DFT results

Ni2Ce3B2N3 in I4/mmm, #139, (001) biaxial strain, ε = -1%
functional: PET-OMat-S (machine-learned potential)
average volume per atom: 12.8 Å3/atom
experiment: unstrained Ni2Ce3B2N3 (I4/mmm): volume 13.01 Å³/atom (diffraction)

V2NiCoSb4 in P-31m, #162
functional: PET-OMat-S (machine-learned potential)
average volume per atom: 18.4 Å3/atom

Co2ZrMg in Fm-3m, #225, (110) biaxial strain, ε = +4.5%
functional: r2SCAN
average volume per atom: 15.2 Å3/atom

NbZr3N in Pm-3m, #221
functional: r2SCAN
remark: doubtful: two programs disagree under PBEsol
average volume per atom: 18.2 Å3/atom

VCuIn2S4 in Amm2, #38
functional: LDA
average volume per atom: 21.5 Å3/atom

ZnGeO3 in Amm2
functional: LDA
average volume per atom: 13.9 Å3/atom

PdFeZr2 in P4/mmm, #123, all spins aligned parallel
functional: LDA
remark: doubtful
average volume per atom: 16.3 Å3/atom

Sc2Mg2O5 in P63/mmc, #194, -4.5% axial strain in the [1-100] direction
functional: r2SCAN
average volume per atom: 12.1 Å3/atom